{"compound": "Al2B2N3As", "space_group": "Pmm2", "system": "at 6 GPa", "method": "rVV10", "lattice parameter a [angstrom]": 3.013, "lattice constant b [angstrom]": 6.215, "cell length c [angstrom]": 5.293, "ρ [g/cm^3]": 3.226, "nearest-neighbor distance averaged over all atoms [angstrom]": 1.685, "minimum distance from As to its nearest neighbors [angstrom]": 1.911}
{"compound": "Pb2TiNbO6", "space_group": "Pmm2", "method": "GGA-PBEsol", "lattice parameter a [angstrom]": 3.988, "lattice constant b [angstrom]": 7.971, "cell length c [angstrom]": 3.987, "ρ [g/cm^3]": 8.530, "nearest-neighbor distance averaged over all atoms [angstrom]": 2.099}
{"compound": "Al3La3N2O6", "space_group": "Cm", "system": "uniaxial strain ε = -1.2% along [001]", "method": "GGA-PBEsol", "lattice parameter a [angstrom]": 12.13, "lattice constant b [angstrom]": 5.859, "cell length c [angstrom]": 7.071, "ρ [g/cm^3]": 4.972, "nearest-neighbor distance averaged over all atoms [angstrom]": 1.912, "minimum distance from Al to its nearest neighbors [angstrom]": 1.688}
{"compound": "VTiO4", "space_group": "P2", "method": "GGA-PBE", "lattice parameter a [angstrom]": 6.249, "lattice constant b [angstrom]": 5.709, "cell length c [angstrom]": 9.843, "ρ [g/cm^3]": 2.310, "nearest-neighbor distance averaged over all atoms [angstrom]": 1.786, "angle between the a and c axes of the conventional cell [degrees]": 90.49}
{"compound": "Fe4ZrSi2", "space_group": "P4_2/mnm", "method": "GGA-PBE", "lattice parameter a [angstrom]": 6.905, "cell length c [angstrom]": 3.725, "expt.": "a = 7.004, c = 3.755 Å (X-ray diffraction)"}
{"compound": "CoAgO2", "space_group": "R-3m", "system": "uniaxial strain ε = +0.75% along [0001]", "method": "GGA-PBEsol", "lattice parameter a [angstrom]": 2.837, "cell length c [angstrom]": 18.50, "ρ [g/cm^3]": 7.679, "nearest-neighbor distance averaged over all atoms [angstrom]": 1.954, "minimum distance from Ag to its nearest neighbors [angstrom]": 2.132, "longest Ag–X distance (X = first-shell neighbor) [angstrom]": 2.132, "expt.": "unstrained CoAgO2 (3-layer polytype, R-3m): a = 2.873, c = 18.336 Å (powder)"}
{"compound": "CuF2", "space_group": "Pbca", "method": "r2SCAN+D3(BJ)", "lattice parameter a [angstrom]": 4.664, "lattice constant b [angstrom]": 5.053, "ρ [g/cm^3]": 5.215, "nearest-neighbor distance averaged over all atoms [angstrom]": 1.900, "minimum distance from F to its nearest neighbors [angstrom]": 1.900, "longest F–X distance (X = first-shell neighbor) [angstrom]": 1.905, "expt.": "CuF2 (P21/c): density = 4.85 g/cm³"}
{"compound": "Al2InSc2N5", "space_group": "Immm", "system": "at 4.5 GPa", "method": "GGA-PBEsol", "lattice parameter a [angstrom]": 3.069, "lattice constant b [angstrom]": 4.390, "cell length c [angstrom]": 15.24, "ρ [g/cm^3]": 5.316, "nearest-neighbor distance averaged over all atoms [angstrom]": 2.106, "minimum distance from N to its nearest neighbors [angstrom]": 2.062}
{"compound": "1T-HfSe2", "space_group": "P-3m1", "method": "PBE+D3(BJ)", "lattice parameter a [angstrom]": 3.714, "cell length c [angstrom]": 6.079, "ρ [g/cm^3]": 7.693, "nearest-neighbor distance averaged over all atoms [angstrom]": 2.666, "smallest separation between any hafnium atom and another atom [angstrom]": 2.666, "expt.": "a = 3.75, c = 6.16 Å (X-ray diffraction), density = 7.46 g/cm³"}
{"compound": "SnSi5C6", "space_group": "P3m1", "system": "uniaxial strain ε = +1.6% along [0001]", "method": "GGA-PBE", "lattice parameter a [angstrom]": 3.173, "cell length c [angstrom]": 15.92, "ρ [g/cm^3]": 3.963, "nearest-neighbor distance averaged over all atoms [angstrom]": 1.924, "minimum distance from C to its nearest neighbors [angstrom]": 1.867, "longest C–X distance (X = first-shell neighbor) [angstrom]": 2.069}
{"compound": "Co13Zr4C4", "space_group": "Cmmm", "method": "GGA-PBE", "lattice parameter a [angstrom]": 11.48, "lattice constant b [angstrom]": 11.70, "cell length c [angstrom]": 3.725}
{"compound": "Mo2WZrN4", "space_group": "P2/m", "system": "uniaxial strain ε = -1.5% along [010]", "method": "r²SCAN", "lattice parameter a [angstrom]": 5.027, "lattice constant b [angstrom]": 2.881, "cell length c [angstrom]": 5.789, "ρ [g/cm^3]": 10.36, "nearest-neighbor distance averaged over all atoms [angstrom]": 2.180, "minimum distance from Mo to its nearest neighbors [angstrom]": 2.186}